With PBE, we obtain for W2Mo intermetallic [P-3m1] ((0001) in-plane biaxial strain of +3%) (remark: without LO-TO splitting) a highest zone-center phonon frequency of 200 cm⁻¹. Calculations on TaAg [Cmmm] with EAM (force field) (remark: without LO-TO splitting) yield a highest zone-center phonon frequency of 167 cm⁻¹. Calculations on a freestanding sheet of PtZrS2Se2 (in-plane εxx = εyy = +0.75%) with GFN1-xTB (tight binding) (remark: doubtful: this method may have relaxed the cell to another structure than the given one; without LO-TO splitting) yield a highest zone-center phonon frequency of 311 cm⁻¹. Calculations on TiW [Pm-3m] (+2.4% uniaxial strain along [111]) with PBE (remark: without LO-TO splitting) yield a highest zone-center phonon frequency of 239 cm⁻¹. Calculations on GeSi5 [I-4m2] ((001) in-plane biaxial strain of -0.75%) with Tersoff (force field) (remark: without LO-TO splitting) yield a highest zone-center phonon frequency of 531 cm⁻¹. With PBEsol, we obtain for CuCd intermetallic [Pm-3m] (with the lattice vectors of CuZn) (remark: without LO-TO splitting) a highest zone-center phonon frequency of 271 cm⁻¹. Calculations on NaCl-type scandium arsenide (+2% biaxial (001) strain at constant perpendicular cell length) with PET-OMat-S (machine-learned potential) (remark: without LO-TO splitting) yield a highest zone-center phonon frequency of 218 cm⁻¹. With PBE, we obtain for LaLuS3 [P3m1] (remark: without LO-TO splitting) a highest zone-center phonon frequency of 278 cm⁻¹. With PBEsol, we obtain for Ca3ZnO4 [Pm-3m] (remark: without LO-TO splitting) a highest zone-center phonon frequency of 410 cm⁻¹. Calculations on ordered W0.5Mo0.5Si2 [Cmmm] ((100) in-plane biaxial strain of +1.5%) with LDA (remark: without LO-TO splitting) yield a highest zone-center phonon frequency of 425 cm⁻¹. With PET-MAD-S 1.6 (machine-learned potential), we obtain for HfIrSi2 [Pmn21] (remark: without LO-TO splitting) a highest zone-center phonon frequency of 389 cm⁻¹. Calculations on RhNiAl2 intermetallic [P4/mmm] (uniaxial [001] strain of +2.4%, laterally clamped) with MACE-MPA-0 (machine-learned potential) (remark: without LO-TO splitting) yield a highest zone-center phonon frequency of 339 cm⁻¹. Calculations on Sn2CGe [P-4m2] (at p = 3 GPa) with LDA (remark: without LO-TO splitting) yield a highest zone-center phonon frequency of 510 cm⁻¹. Calculations on wurtzite aluminum antimonide [P63mc] (+1% biaxial (11-20) strain at constant perpendicular cell length) with PBE (remark: without LO-TO splitting) yield a highest zone-center phonon frequency of 303 cm⁻¹. When unstrained AlSb (F-43m) is measured, the highest zone-centre phonon is 319 cm⁻¹ (infrared reststrahlen reflectivity). With PET-MAD-S 1.6 (machine-learned potential), we obtain for SnSb2S2Te2 [I-4m2] (remark: without LO-TO splitting) a highest zone-center phonon frequency of 224 cm⁻¹. With PET-OMAD-S (machine-learned potential), we obtain for Ru2MoGe2Si4 [Cm] (remark: without LO-TO splitting) a highest zone-center phonon frequency of 438 cm⁻¹.